DFT-r2SCAN gives Ca5MgSSe5 in Cm a mean electronic relative permittivity of 5.121 and a long-wavelength refractive index (mean over directions) of 2.263.
DFT (LDA) gives ordered Rb0.5K0.5O in C2/c (+2.25% uniaxial deformation along [001]) a volume of 19 Å³/atom.
r2SCAN+D3(BJ) gives HgGaBr4 in P-1 (under 6 GPa pressure) a calculated smallest direct gap of 2.708 eV.
DFT-HSE06 gives Zr2MoAu in P4/mmm (+2.25% shear deformation between [100] and [001]) a density of states within about 0.2 eV of the Fermi level of 0.603 states/eV per atom, a mean Fermi velocity of 4.694 10⁵ m/s, an energy relative to the unstrained cell of 0.535 meV/atom and a shear stress of 0.528 GPa.
DFT-r2SCAN gives KAlS2 in I-4m2 a lowest optical phonon at the zone centre (negative if imaginary) of 111.8 cm⁻¹, a mean lattice thermal conductivity at 300 K of 6.699 W/(m K), a lattice thermal conductivity across the c axis at 300 K of 8.642 W/(m K), a lattice thermal conductivity along the c axis at 300 K of 2.812 W/(m K) and a mean lattice thermal conductivity at 300 K with a single isotope of each element of 6.809 W/(m K).
DFT-HSE06 predicts that BaMg2Zn2 in C2/m (remark: without LO-TO splitting) has a top optical phonon of 232 cm-1.
DFT-r2SCAN gives CuGaS2 (copper gallium disulfide) in P63/mmc a hole mass (harmonic mean over directions) of 0.644 m_e. Experimentally, CuGaS2 (chalcopyrite, I-42d) has a hole mass of 0.69 m_e.
LDA+U predicts that Gd3RbTl2S6 in C2/m has a net moment of 1.8 μB/atom.
DFT-HSE06 gives LiZrRhPb in F-43m (with the lattice vectors of LiZrRhSn) a calculated band gap of 1.7 eV.
vdW-DF-cx gives IrAl3 in P-3m1 a density of states within about 0.2 eV of the Fermi level of 0.412 states/eV per atom.
HSEsol predicts that Ta2ZnAl in Amm2 has a lowest optical phonon at the zone centre (negative if imaginary) of 79.58 cm⁻¹.
DFT-PBEsol predicts that gamma-TeO2 in P212121 (-3.6% uniaxial strain along [100]) has an energy relative to the unstrained cell of 3.030 meV/atom and a uniaxial stress, positive in tension of -1.763 GPa.
DFT (LDA) predicts that In2GaAsBi2 in I-4m2 has an elastic constant C33 of 67.11 GPa, an elastic constant C44 of 27.82 GPa, a Poisson's ratio (Hill average) of 0.303, a longitudinal speed of sound in a polycrystal of 3.299 km/s, a transverse speed of sound in a polycrystal of 1.753 km/s and an elastic Debye temperature of 184.7 K.
rMS-RPBEl predicts that Rh3Pd3Zn3InGa2 in Cmm2 (under 4 GPa pressure) has a density of states within about 0.4 eV of the Fermi level of 0.329 states/eV per atom.
SevenNet-l3i5 (machine-learned potential) predicts that SnCSi in Imm2 has an elastic Debye temperature of 372.4 K.
HSEsol+SOC predicts that Mg2HfZrRh4 in P4/mmm has a calculated band gap of 0.0 eV.
DFT-PBEsol gives CaAgGaTe3 in Cm a calculated band gap of 0.3 eV.
DFT-HSE06 gives PtSn2 in Pnnm a volume of 23 Å³/atom. Experimentally, PtSn2 (Fm-3m) has a volume of 22.19 Å³/atom (diffraction).
DFT-PBEsol gives La4Ti3O12 in R-3 (+0.75% (0001) biaxial strain) (remark: without LO-TO splitting) a top optical phonon of 735 cm-1.
DFT-r2SCAN predicts that PtRh3 in P4/mmm (with the lattice vectors of PtAu3) has a mean distance to the nearest neighbour of 2.829 Å and a mean distance from the Rh site to its 12 nearest neighbours of 2.866 Å.
PET-OMat-S (machine-learned potential) predicts that Hf2IrCo3 in R-3m has a bulk modulus of 188 GPa.
mBJ predicts that Sr2GaNbO6 in I4/m has a calculated smallest direct gap of 4.307 eV. In experiments on it, the band gap is 3.8 eV (powder, diffuse reflectance).
DFT-r2SCAN predicts that AlBP2 in P3m1 (-1% uniaxial strain along [11-20]) has a lattice constant a of 3.506 Å, a lattice constant c of 5.994 Å, a density of 2.612 g/cm³, a mean distance to the nearest neighbour of 2.083 Å, a shortest distance from Al to its first shell of neighbours of 2.256 Å and a longest distance from Al to its first shell of neighbours of 2.374 Å.
PET-MAD-S 1.6 (machine-learned potential) predicts that Ca2FeCo3Si2P2 in C2 (+1.2% biaxial strain in the (001) plane) has an energy relative to the unstrained cell of 3.109 meV/atom and a mean in-plane stress, positive in tension of 2.857 GPa.